First-principles data

PBEsol predicts that ScPt5Sn2 (space group I4/mmm, tetragonal) has a theoretical energy band gap of 0.00 eV.

HSE06+D3 gives SbOBr (space group P4/nmm, tetragonal) (+1.5% biaxial strain in the (001) plane) an average electron effective mass of 0.35 m_0.

r2SCAN predicts that LaLuSb2 (space group P4/mmm, tetragonal) has a formation energy from the elements of -1.31 eV per atom.

HSE06 predicts that Cu2MnSiSSe3 (space group Cm, monoclinic) has a theoretical energy band gap of 2.03 eV.

HSE06 predicts that Ga2Te5 (space group I4/m, tetragonal) has a cell length a of 8.104 angstrom, a lattice parameter c of 6.917 angstrom, a density ρ of 5.684 g/cm3, an average distance from each atom to its closest neighbor of 2.700 angstrom, a shortest Ga–neighbor distance in the first coordination shell of 2.648 angstrom and a first-shell Ga bond distance (max.) of 2.648 angstrom. In the lab, it shows a = 7.913, c = 6.848 Å (X-ray diffraction) and a density of 5.85 g/cm³ (tetragonal, single crystal, directly measured density).

HSE06 gives ordered GaAs0.2Sb0.8 (space group I-4, tetragonal) (+1.5% biaxial strain in the (110) plane) a lattice parameter c of 6.134 angstrom, a density ρ of 5.375 g/cm3, an average distance from each atom to its closest neighbor of 2.580 angstrom, a shortest Ga–neighbor distance in the first coordination shell of 2.496 angstrom, a first-shell Ga bond distance (max.) of 2.686 angstrom and an out-of-plane strain ε⊥ for the (110) orientation of -0.941 %.

MS-PBEl gives K5CoSeO2 (space group P4/mmm, tetragonal) a magnetic moment per atom of 0.22 μ_B/atom.

PET-OMAD-S (machine-learned potential) gives ordered Na0.75Li0.25BC (space group P-6m2, hexagonal) a formation energy from the elements of -0.09 eV per atom.

PBEsol predicts that Ti3Ag2 (space group I4/mmm, tetragonal) has a formation energy from the elements of -0.03 eV per atom.

TASK gives Zr2GeP3 (space group P-4m2) a theoretical energy band gap of 0.00 eV.

PET-OMat-S (machine-learned potential) predicts that HfPdAu (space group I4mm, tetragonal) has a formation energy from the elements of -0.79 eV per atom.

rMS-RPBEl predicts that L12 TiPd3 (space group Pm-3m) (-3.6% uniaxial strain along [111]) has a mean density of states in a window of roughly ±0.2 eV centred on EF of 0.401 states/eV per atom, a Fermi-surface average of vF of 2.534 10⁵ m/s, a total energy per atom referenced to zero strain of 19.61 meV atom⁻¹ and an applied uniaxial stress (σ > 0 for tension) of -11.99 GPa.

PET-MAD-S 1.6+D3(BJ) (machine-learned potential) predicts that C10H10Br6IN2P (space group C2/m, monoclinic) (remark: without LO-TO splitting) has an ω_max(Γ) of 3204 1/cm.

r2SCAN predicts that TiMoCo6 (space group P-6m2, hexagonal) (-3% biaxial strain in the (0001) plane) has a mean density of states in a window of roughly ±0.2 eV centred on EF of 0.759 states/eV per atom and a direction-averaged in-plane stress σip (positive for tension) of -19.53 GPa.

rVV10 gives IrSnS4 (space group P2/m, monoclinic) (remark: without LO-TO splitting) an ω_max(Γ) of 336 1/cm.

r2SCAN gives Hf5AlC2 (space group P-6m2, hexagonal) a formation energy from the elements of -0.70 eV per atom.

r2SCAN+rVV10 predicts that Sc6Sn2C (space group P-3m1) (remark: doubtful: the average over energy may be far from the value at the Fermi level itself, and can even change the other way) has a mean density of states in a window of roughly ±0.2 eV centred on EF of 1.198 states/eV per atom.

HSE06 predicts that CuInSi2O6 (space group R3) (+1% biaxial strain in the (0001) plane, other dimensions held) has a theoretical Eg (direct) of 2.333 eV, a total energy per atom referenced to zero strain of 3.073 meV atom⁻¹ and a direction-averaged in-plane stress σip (positive for tension) of 5.434 GPa.

MACE-MPA-0 (machine-learned potential) predicts that a 2D sheet of Sn2ZrS6 has a formation energy from the elements of -0.73 eV per atom.

r2SCAN gives CrNi6Sn (space group P4/mmm, tetragonal) (-1% uniaxial strain along [001]) a magnetic moment per atom of 0.27 μ_B/atom.

HSE06 gives Cu6Si2O7 (space group C2/m, monoclinic) a theoretical Eg (direct) of 1.553 eV and a hole eff. mass (directional harmonic avg.) of 2.547 m_0.

r2SCAN predicts that InAl2 (space group P-3m1) has a mean density of states in a window of roughly ±0.2 eV centred on EF of 0.406 states/eV per atom and a Fermi-surface average of vF of 13.59 10⁵ m/s.

r2SCAN gives AgGaTe2 (space group I-42d, tetragonal) (+1% uniaxial strain along [110]) an atomic volume of 30.7 Å³ per atom. Experimentally, unstrained AgGaTe2 (I-42d) has a volume of 29.51 Å³/atom (diffraction).

PBEsol predicts that LaTaO4 (space group Pbca, orthorhombic) (+1.2% biaxial strain in the (001) plane) has a hole eff. mass (directional harmonic avg.) of 0.904 m_0, a total energy per atom referenced to zero strain of 3.908 meV atom⁻¹ and a direction-averaged in-plane stress σip (positive for tension) of 3.588 GPa.

mBEEF gives TiAlO3 (space group R-3) (+1% biaxial strain in the (0001) plane) a magnetic moment per atom of 0.20 μ_B/atom.

PET-OMat-S (machine-learned potential) gives MgV2Se4 (space group C2/m, monoclinic) a wavenumber of the lowest-lying optical phonon at the Brillouin zone centre (negative if imaginary) of 100.3 1/cm.

DD-r2SCANH gives wurtzite CdSe (+2.4% uniaxial strain along [1-100], other dimensions held) a theoretical energy band gap of 1.83 eV. Experiment gives unstrained CdSe (P63mc) a band gap of 1.74 eV (300 K).

r2SCAN gives SnGaBr5 (space group Immm, orthorhombic) an atomic volume of 33.4 Å³ per atom.

HSE06 predicts that LiAcFeH6 (space group P3m1, trigonal) has a formation energy from the elements of -0.41 eV per atom.

HSE06+D3 predicts that CS2 (space group P42/mnm, tetragonal) (at 0.5 GPa) (remark: doubtful) has an average electron effective mass of 1.49 m_0.

PBEsol predicts that InBN2 (space group R3m, rhombohedral) (on the lattice of GaBN2) has a wavenumber of the lowest-lying optical phonon at the Brillouin zone centre (negative if imaginary) of 148.2 1/cm, a one-third of the trace of the high-frequency dielectric tensor of 6.889 and a directionally averaged long-wavelength refractive index of 2.625.

r2SCAN-L gives W5Mo7 (space group P2/m, monoclinic) (remark: doubtful) a mean density of states in a window of roughly ±0.4 eV centred on EF of 0.542 states/eV per atom.